Relaxed structures from a DFT study of B on La's site in La2O3 (P-3m1)

They can include metastable forms and reference structures, such as a clean host or a free molecule. Learned potentials proposed many of the starting structures, and made any amorphous part.

A periodic cell (BLa23O36, charge -1, net moment 1 μB), relaxed in DD-RSH-CAM with forces of up to 0.29 eV/Å left:
60
Lattice="7.8705 0 -6.1266 -3.9353 6.8161 -6.1266 3.9353 6.8161 6.1266" pbc="T T T"
O 5.894 5.906 -8.466
O 1.905 5.716 -8.244
La 1.83 7.985 -7.697
La 3.937 4.572 -7.649
La 5.911 8.049 -7.626
O 3.86 9.038 -7.311
O 5.739 3.672 -6.391
O 6.187 10.29 -6.223
O 1.915 3.437 -6.084
O 7.881 6.611 -6.056
O -0.241 6.965 -6.061
O 4.051 6.487 -5.975
La 5.849 5.616 -4.683
La -2 5.718 -4.703
La 3.965 8.957 -4.697
La 3.885 2.206 -4.599
La 2.067 5.596 -4.571
La 0.076 9.131 -4.646
La 7.909 9.161 -4.628
La 5.949 12.565 -4.587
O 1.963 7.922 -4.081
O 5.981 7.978 -4.085
O 4.004 11.28 -4.099
O -0.044 4.581 -3.983
O 5.725 1.093 -3.855
O 8.29 3.936 -3.909
O 3.969 4.394 -3.937
O -2.316 8.634 -3.939
O 7.881 11.388 -3.92
O 6.139 5.562 -2.296
O 2.045 12.476 -2.263
O -0.034 2.302 -2.183
O 9.783 5.764 -2.232
O 0.072 8.966 -2.229
O 3.951 9.124 -2.183
O 7.847 9.055 -2.198
O 3.795 2.306 -2.084
O 1.909 5.546 -2.129
La 5.89 7.87 -1.657
La 4.043 4.634 -1.594
La 2.079 7.831 -1.64
La 3.936 11.317 -1.572
La 1.866 1.078 -1.512
La -0.144 4.576 -1.538
La 9.833 8.002 -1.505
La 0.014 11.361 -1.544
La 7.99 4.518 -1.431
O 0.069 13.348 -0.173
O 3.916 6.766 -0.043
O 7.88 6.783 -0.03
O 1.983 10.354 0.038
O 5.588 3.577 0.08
O 1.721 3.304 0.339
La 5.911 5.638 1.491
La 1.997 5.783 1.513
La 3.954 9.16 1.494
B 1.165 2.972 1.585
O 3.885 4.582 2.183
O 5.851 7.94 2.156
O 1.994 8.011 2.152

A periodic cell (BLa23O36, charge -2), relaxed in DD-RSH-CAM with forces of up to 0.38 eV/Å left:
60
Lattice="7.8705 0 -6.1266 -3.9353 6.8161 -6.1266 3.9353 6.8161 6.1266" pbc="T T T"
O 3.88 9.214 -8.618
O 2.01 5.634 -8.343
O 5.904 5.638 -8.306
La 5.831 8.001 -7.891
La 1.907 7.926 -7.773
La 3.957 4.46 -7.682
O 0.114 6.729 -6.318
O 5.573 3.499 -6.241
O 3.87 6.972 -6.231
O 5.764 10.185 -6.215
O 7.922 6.548 -5.964
La -1.986 5.539 -4.652
La 5.9 5.599 -4.665
La 3.933 9.057 -4.688
La 3.92 2.296 -4.598
La 1.902 5.758 -4.644
La 7.915 8.932 -4.63
La -0.158 9.167 -4.569
La 5.978 12.486 -4.598
O -1.682 7.641 -4.057
O 5.62 0.969 -3.952
O 0.028 4.498 -3.96
O 3.875 4.611 -4.004
O 5.9 7.895 -4.043
O 1.911 8.011 -4.012
O 7.883 11.212 -3.993
O 3.949 11.37 -4.027
O 7.805 4.232 -3.922
B 8.529 3.19 -3.383
O 5.947 5.688 -2.284
O 7.889 8.991 -2.251
O 3.937 9.076 -2.279
O 3.895 2.299 -2.158
O 1.924 5.742 -2.24
O 0.012 2.265 -2.081
O 9.711 5.762 -2.114
O 0.024 9.005 -2.071
O 1.991 12.484 -2.129
La 5.889 7.941 -1.573
La 2.024 7.972 -1.565
La 3.975 11.349 -1.57
La 0.033 4.549 -1.503
La 3.919 4.582 -1.548
La -0.132 11.351 -1.534
La 1.966 1.105 -1.439
La 9.868 7.977 -1.435
La 7.784 4.691 -1.255
O 5.982 3.494 -0.087
O 2.247 3.661 -0.131
O 7.71 6.819 -0.06
O 4.038 6.856 -0.073
O 5.852 10.145 -0.073
O -0.047 13.27 -0.13
O 2.074 10.071 0.023
La 3.935 9.049 1.531
La 1.919 5.514 1.593
La 5.91 5.729 1.598
O 3.994 4.612 2.22
O 2.018 7.893 2.195
O 5.886 7.958 2.268

A periodic cell (BLa23O36, charge -3, net moment 1 μB), relaxed in DD-RSH-CAM with forces of up to 0.42 eV/Å left:
60
Lattice="7.8705 0 -6.1266 -3.9353 6.8161 -6.1266 3.9353 6.8161 6.1266" pbc="T T T"
B 5.214 8.363 -10.06
O 1.996 5.617 -8.362
O 6.027 5.809 -8.359
La 4.019 4.565 -7.652
La 1.944 7.862 -7.727
La 5.868 8.013 -7.46
O 3.817 9.154 -7.22
O 5.669 3.565 -6.294
O 7.744 13.269 -6.28
O 0.137 6.598 -6.219
O 3.928 6.514 -6.105
O 6.231 10.226 -6.064
O -2.094 8.085 -5.055
La 1.941 5.689 -4.676
La 3.921 9.139 -4.741
La 0.046 9.337 -4.669
La 3.929 2.252 -4.569
La -1.956 5.576 -4.632
La 5.827 5.61 -4.6
La 7.881 9.058 -4.584
La 6.032 12.527 -4.629
O 1.956 8.042 -4.138
O 5.836 7.953 -4.068
O 3.973 11.375 -4.082
O 5.696 1.052 -3.891
O -0.011 4.496 -3.924
O 3.871 4.481 -3.916
O 7.776 4.727 -3.857
O 7.978 11.319 -3.915
O 1.907 5.806 -2.305
O -0.025 9.001 -2.288
O 3.887 9.111 -2.251
O 5.826 5.749 -2.184
O 7.835 9.046 -2.191
O 2.018 12.509 -2.178
O 0.019 2.273 -2.07
O 9.751 5.71 -2.108
O 3.893 2.25 -2.025
La 7.797 4.629 -1.578
La 1.938 7.982 -1.597
La 5.851 7.992 -1.552
La 3.975 11.36 -1.581
La 0.036 4.563 -1.46
La 3.854 4.612 -1.511
La -0.055 11.359 -1.501
La 1.93 1.087 -1.442
La 9.839 7.982 -1.434
O 2.097 3.942 -0.123
O 7.765 6.876 -0.053
O 0.06 6.884 -0.005
O 3.947 6.976 -0.04
O 1.973 10.223 0.036
O 5.799 10.201 -0.033
O 5.576 3.726 0.168
La 5.906 5.733 1.513
La 3.93 9.07 1.539
La 1.861 5.667 1.581
O 5.889 7.999 2.22
O 3.912 4.674 2.26
O 2.003 7.975 2.267

A periodic cell (BLa23O36, charge -4), relaxed in DD-RSH-CAM with forces of up to 0.40 eV/Å left:
60
Lattice="7.8705 0 -6.1266 -3.9353 6.8161 -6.1266 3.9353 6.8161 6.1266" pbc="T T T"
B 5.28 8.351 -10.059
O 1.991 5.571 -8.378
O 6.058 5.748 -8.289
La 4.017 4.554 -7.667
La 1.945 7.819 -7.731
La 5.841 8.039 -7.544
O 3.787 9.152 -7.215
O 5.602 3.501 -6.263
O 0.194 6.569 -6.254
O 7.708 13.295 -6.294
O 3.868 6.494 -6.116
O 6.2 10.264 -6.065
O -2.005 8.047 -5.078
La 3.91 9.154 -4.751
La 1.94 5.698 -4.674
La 3.918 2.264 -4.573
La -1.977 5.634 -4.578
La 5.81 5.624 -4.635
La 7.883 9.039 -4.622
La 0.01 9.362 -4.629
La 6.045 12.52 -4.629
O 1.956 8.046 -4.136
O 5.828 7.954 -4.105
O 3.96 11.382 -4.079
O 5.644 1.023 -3.889
O -0.007 4.508 -3.913
O 3.873 4.49 -3.912
O 7.741 4.74 -3.881
O 7.989 11.296 -3.937
O 1.923 5.802 -2.296
O 3.906 9.109 -2.267
O 5.823 5.756 -2.218
O 0.039 9.013 -2.239
O 7.828 9.041 -2.228
O 2.015 12.516 -2.152
O 0.016 2.285 -2.051
O 9.723 5.724 -2.106
O 3.9 2.254 -2.014
La 7.791 4.611 -1.602
La 1.964 7.986 -1.581
La 5.86 7.986 -1.562
La 3.961 11.354 -1.569
La 0.069 4.573 -1.453
La 3.878 4.606 -1.506
La -0.071 11.369 -1.497
La 1.934 1.095 -1.413
La 9.831 7.989 -1.43
O 2.115 3.945 -0.115
O 7.726 6.896 -0.069
O 0.119 6.867 0.018
O 3.983 6.989 -0.044
O 1.994 10.177 0.019
O 5.798 10.183 -0.024
O 5.572 3.777 0.169
La 5.907 5.753 1.52
La 3.927 9.084 1.548
La 1.846 5.652 1.591
O 5.879 8.014 2.241
O 3.92 4.717 2.279
O 2.009 7.976 2.27

A periodic cell (BLa23O36, charge +1, net moment 1 μB), relaxed in DD-RSH-CAM with forces of up to 0.15 eV/Å left:
60
Lattice="7.8705 0 -6.1266 -3.9353 6.8161 -6.1266 3.9353 6.8161 6.1266" pbc="T T T"
O 5.901 5.932 -8.498
O 1.911 5.671 -8.232
La 3.969 4.577 -7.66
La 1.759 7.915 -7.699
La 5.749 8.072 -7.621
O 3.641 9.179 -7.186
O 5.757 3.718 -6.368
O 6.141 10.259 -6.24
O 1.942 3.402 -6.094
O 4.149 6.551 -6.022
O 7.931 6.608 -6.024
O -0.211 6.984 -6.026
La 5.942 5.595 -4.708
La -2.032 5.661 -4.722
La 3.983 8.994 -4.682
La 3.917 2.289 -4.577
La 1.992 5.604 -4.623
La -0.011 8.995 -4.55
La 7.895 9.104 -4.61
La 5.958 12.54 -4.597
O 3.997 11.277 -4.053
O -0.039 4.571 -4.014
O 2.005 7.898 -4.017
O 5.939 7.927 -4.004
O 8.25 4.013 -3.948
O 3.945 4.53 -3.915
O -2.396 8.702 -3.886
O 7.884 11.347 -3.932
O 5.655 1.049 -3.848
O 6.03 5.598 -2.253
O 9.874 5.743 -2.282
O -0.007 2.319 -2.184
O 1.961 5.621 -2.171
O -0.02 8.911 -2.209
O 3.946 9.009 -2.174
O 7.884 9.049 -2.178
O 2.055 12.488 -2.243
O 3.796 2.36 -2.057
La -0.135 4.603 -1.562
La 3.991 4.637 -1.596
La 1.985 7.891 -1.565
La 5.962 7.909 -1.583
La 0.028 11.326 -1.56
La 3.94 11.25 -1.594
La 1.862 1.09 -1.482
La 8.014 4.606 -1.494
La 9.875 7.998 -1.514
O 0.084 13.299 -0.176
O 7.89 6.731 -0.083
O 3.93 6.747 -0.047
O 1.955 10.28 -0.043
O 5.726 3.484 0.106
O 1.719 3.305 0.353
La 5.986 5.729 1.543
La 2.075 5.782 1.477
La 3.964 9.139 1.5
B 1.123 3.024 1.584
O 4.019 4.483 2.048
O 2.013 8.004 2.145
O 5.899 7.963 2.17

A periodic cell (BLa23O36, charge -4, net moment 2 μB), relaxed in DD-RSH-CAM with forces of up to 0.47 eV/Å left:
60
Lattice="7.8705 0 -6.1266 -3.9353 6.8161 -6.1266 3.9353 6.8161 6.1266" pbc="T T T"
O 1.981 5.592 -8.345
O 5.988 5.69 -8.209
La 1.943 7.845 -7.702
La 3.984 4.527 -7.642
La 5.933 7.989 -7.558
O 3.835 9.136 -7.235
O 7.607 13.314 -6.313
O 5.521 3.42 -6.209
O 0.148 6.605 -6.2
O 3.857 6.494 -6.068
O 6.207 10.284 -6.032
O -2.216 8.176 -5.226
La 3.945 9.139 -4.782
La 1.941 5.716 -4.658
La 3.945 2.258 -4.566
La 5.794 5.611 -4.623
La 7.889 9.078 -4.614
La 0.014 9.282 -4.609
La 6.018 12.511 -4.622
La -1.916 5.682 -4.534
O 5.854 7.939 -4.097
O 1.971 8.063 -4.123
O 3.951 11.37 -4.069
O -0.007 4.523 -3.89
O 3.868 4.486 -3.892
O 7.753 4.731 -3.91
B -2.481 8.287 -3.945
O 8.006 11.342 -3.929
O 5.672 1.023 -3.847
O 1.93 5.817 -2.298
O 3.932 9.107 -2.273
O 5.833 5.746 -2.211
O 9.723 5.697 -2.157
O 7.814 9.041 -2.239
O 0.064 9.109 -2.197
O 2.002 12.513 -2.162
O 0.009 2.298 -2.075
O 3.895 2.253 -2.012
La 7.795 4.603 -1.618
La 1.981 8.004 -1.582
La 5.863 7.981 -1.566
La 3.952 11.343 -1.558
La 1.927 1.105 -1.454
La 0.093 4.58 -1.454
La 3.875 4.606 -1.492
La -0.067 11.396 -1.499
La 9.834 7.973 -1.421
O 2.093 3.993 -0.139
O 7.777 6.86 -0.073
O 3.963 6.97 -0.051
O 0.115 6.899 -0.033
O 2.067 10.183 0.021
O 5.785 10.193 -0.033
O 5.59 3.722 0.152
La 5.897 5.718 1.515
La 3.925 9.097 1.54
La 1.862 5.682 1.566
O 3.906 4.669 2.25
O 5.878 7.99 2.197
O 2.004 7.984 2.256

A periodic cell (BLa23O36, charge +4, net moment 2 μB), relaxed in HSE06 with forces of up to 0.41 eV/Å left:
60
Lattice="7.8705 0 -6.1266 -3.9353 6.8161 -6.1266 3.9353 6.8161 6.1266" pbc="T T T"
O 5.966 5.868 -8.525
O 1.83 5.854 -8.38
O 4.178 9.116 -8.446
La 3.92 4.642 -7.702
La 2.089 8.043 -7.614
La 5.939 7.813 -7.323
O 5.656 3.728 -6.399
O 3.915 6.888 -6.253
O 2.034 3.523 -6.221
O 7.795 6.58 -6.079
O 1.992 10.038 -6.082
O 5.845 10.265 -6.054
O -0.231 6.908 -5.927
O 7.958 0.474 -5.811
La 4.069 2.381 -4.71
La -1.818 5.431 -4.686
La 0.098 9.047 -4.685
La 1.969 5.598 -4.556
La 7.86 9.095 -4.603
La 5.79 12.415 -4.554
La 5.978 5.556 -4.533
La 3.907 9.023 -4.524
O 7.843 11.444 -4.097
O 0.016 4.381 -3.954
O 5.899 7.881 -3.993
O 6.407 1.99 -3.903
O 7.811 4.031 -3.886
O 3.966 4.6 -3.925
O 1.988 7.871 -3.905
O 3.884 11.331 -3.92
B 7.456 2.756 -3.481
O 4.09 2.23 -2.318
O 7.83 9.128 -2.265
O 0.026 2.144 -2.155
O -0.114 8.927 -2.211
O 1.937 5.6 -2.137
O 6.081 5.679 -2.053
O 9.9 5.663 -2.148
O 3.924 9.037 -2.087
O 1.884 12.523 -2.057
La 2.161 1.245 -1.64
La 9.753 8.027 -1.63
La 0.004 11.156 -1.573
La -0.068 4.457 -1.492
La 3.979 4.53 -1.506
La 1.942 7.825 -1.515
La 5.922 7.983 -1.548
La 3.928 11.324 -1.505
La 8.011 4.6 -1.324
O 2.368 3.343 -0.1
O 1.941 10.208 0.031
O 3.88 6.659 0.123
O 8.231 6.886 0.084
O 0.768 1.223 0.973
La 2.028 5.556 1.512
La 3.947 8.944 1.504
La 5.84 5.689 1.591
O 6.013 7.962 2.043
O 1.922 7.868 2.12
O 3.979 4.46 2.228

A periodic cell (BLa23O36, charge +1, net moment 1 μB), relaxed in HSE06 with forces of up to 0.19 eV/Å left:
60
Lattice="7.8705 0 -6.1266 -3.9353 6.8161 -6.1266 3.9353 6.8161 6.1266" pbc="T T T"
B 4.016 7.764 -10.683
O 5.254 7.919 -10.081
O 5.947 5.625 -8.411
O 1.839 5.79 -8.347
La 3.9 4.539 -7.682
La 5.903 7.793 -7.605
La 2.13 8.011 -7.609
O 4.157 9.296 -7.19
O 5.608 3.502 -6.299
O 3.853 6.605 -6.237
O 7.799 6.819 -6.197
O 5.985 10.301 -6.072
O -0.17 6.865 -6.035
O 7.903 0.284 -5.801
La 3.978 2.317 -4.713
La -1.927 5.553 -4.653
La -0.095 9.095 -4.695
La 3.84 9.102 -4.67
La 5.916 5.599 -4.592
La 1.974 5.652 -4.617
La 7.858 9.007 -4.6
La 5.835 12.531 -4.574
O 7.79 11.334 -4.085
O 0.023 4.482 -3.987
O 1.927 7.936 -4.001
O 5.805 7.934 -4.048
O 3.873 11.364 -4.005
O 6.739 1.16 -3.906
O 3.918 4.52 -3.935
O 7.921 4.765 -3.85
O 4.154 2.14 -2.356
O 0.05 2.255 -2.191
O 1.928 5.686 -2.182
O -0.126 9.011 -2.245
O 7.817 9.032 -2.248
O 3.868 9.118 -2.169
O 1.913 12.53 -2.154
O 5.911 5.739 -2.108
O 9.977 5.768 -2.061
La 2.077 1.214 -1.555
La 7.935 4.759 -1.564
La 1.914 7.919 -1.572
La 5.819 8.007 -1.577
La 0.032 11.264 -1.565
La 3.884 11.379 -1.551
La 0.025 4.487 -1.494
La 3.942 4.5 -1.526
La 9.851 8.076 -1.494
O 2.278 3.385 -0.231
O 3.94 6.828 0.032
O 5.953 10.221 -0.048
O 1.918 10.257 -0.043
O 5.578 3.365 0.102
O 8.091 6.907 0.086
La 1.983 5.684 1.541
La 5.818 5.684 1.506
La 3.964 9.037 1.49
O 5.956 7.971 2.112
O 3.908 4.528 2.226
O 1.971 7.957 2.155

A periodic cell (BLa23O36, charge +4, net moment 2 μB), relaxed in DD-RSH-CAM with forces of up to 0.38 eV/Å left:
60
Lattice="7.8705 0 -6.1266 -3.9353 6.8161 -6.1266 3.9353 6.8161 6.1266" pbc="T T T"
O 5.943 5.908 -8.518
O 1.841 5.868 -8.359
O 4.124 9.115 -8.422
La 3.921 4.641 -7.67
La 2.049 8.032 -7.574
La 5.922 7.866 -7.338
O 5.667 3.787 -6.366
O 3.924 6.936 -6.221
O 2.069 3.53 -6.145
O 7.805 6.633 -6.062
O 5.88 10.264 -6.109
O 1.984 10.046 -6.032
O -0.134 6.949 -5.949
O -3.209 7.583 -5.485
La 4.053 2.39 -4.663
La -1.915 5.483 -4.693
La 0.186 9.021 -4.635
La 7.878 9.099 -4.553
La 1.97 5.608 -4.545
La 6.008 5.56 -4.546
La 3.95 9.033 -4.496
La 5.856 12.467 -4.537
O -0.006 4.461 -3.981
O 7.834 11.375 -3.974
O 6.377 1.933 -3.879
O 7.77 3.991 -3.884
O 3.994 4.619 -3.894
O 2.014 7.891 -3.868
O 5.921 7.891 -3.95
O 3.936 11.332 -3.932
B 7.421 2.717 -3.474
O 0.052 2.225 -2.202
O 4.014 2.293 -2.219
O 9.874 5.672 -2.2
O -0.095 8.929 -2.244
O 7.87 9.104 -2.193
O 1.971 5.593 -2.109
O 3.955 9.057 -2.058
O 1.93 12.498 -2.137
O 6.062 5.667 -2.033
La 2.086 1.176 -1.653
La 9.832 8.026 -1.565
La 0.008 11.179 -1.593
La -0.109 4.524 -1.533
La 4.047 4.598 -1.536
La 1.967 7.852 -1.486
La 5.963 7.992 -1.519
La 3.942 11.349 -1.518
La 8.043 4.601 -1.327
O 2.122 3.451 -0.094
O 11.745 6.774 -0.012
O 1.875 10.246 0.01
O 3.866 6.678 0.101
O 8.231 6.871 0.091
La 2.029 5.678 1.537
La 3.98 9.018 1.511
La 5.88 5.663 1.569
O 1.971 7.926 2.148
O 6.012 7.951 2.058
O 3.958 4.46 2.173

A periodic cell (BLa23O36, charge +1, net moment 1 μB), relaxed in DD-RSH-CAM:
60
Lattice="7.8705 0 -6.1266 -3.9353 6.8161 -6.1266 3.9353 6.8161 6.1266" pbc="T T T"
O 3.969 7.092 -11.901
B 4.029 7.745 -10.67
O 5.258 7.896 -10.078
O 5.943 5.616 -8.411
O 1.829 5.787 -8.335
La 3.898 4.538 -7.687
La 5.887 7.791 -7.622
La 2.147 8.025 -7.625
O 4.158 9.298 -7.193
O 5.579 3.499 -6.294
O 3.848 6.6 -6.241
O 7.787 6.84 -6.208
O -0.21 6.871 -6.024
O 6.056 10.344 -6.019
La 3.95 2.33 -4.723
La -1.931 5.542 -4.653
La -0.093 9.097 -4.704
La 3.828 9.1 -4.679
La 5.909 5.608 -4.592
La 1.975 5.655 -4.612
La 7.865 8.995 -4.586
La 5.835 12.549 -4.552
O 5.796 7.939 -4.051
O 7.782 11.32 -4.08
O 0.028 4.481 -3.984
O 1.927 7.933 -4.003
O 3.872 11.358 -4.015
O 6.772 1.138 -3.883
O 3.915 4.535 -3.931
O 7.918 4.797 -3.853
O 4.152 2.145 -2.371
O -0.136 9.02 -2.252
O 0.046 2.255 -2.185
O 1.923 5.688 -2.179
O 7.815 9.018 -2.244
O 3.861 9.12 -2.173
O 1.921 12.528 -2.171
O 5.916 5.736 -2.1
O 9.979 5.757 -2.061
La 2.086 1.219 -1.563
La 7.937 4.75 -1.578
La 1.902 7.923 -1.582
La 5.804 8.005 -1.59
La 0.048 11.267 -1.587
La 3.878 11.377 -1.563
La 0.021 4.489 -1.515
La 3.941 4.494 -1.533
La 9.847 8.069 -1.489
O 2.302 3.37 -0.236
O 3.942 6.838 0.033
O 5.964 10.207 -0.034
O 1.914 10.265 -0.048
O 5.568 3.347 0.097
O 8.124 6.913 0.102
La 1.99 5.688 1.549
La 5.824 5.688 1.504
La 3.964 9.035 1.499
O 5.944 7.965 2.113
O 3.915 4.54 2.214
O 1.976 7.95 2.164
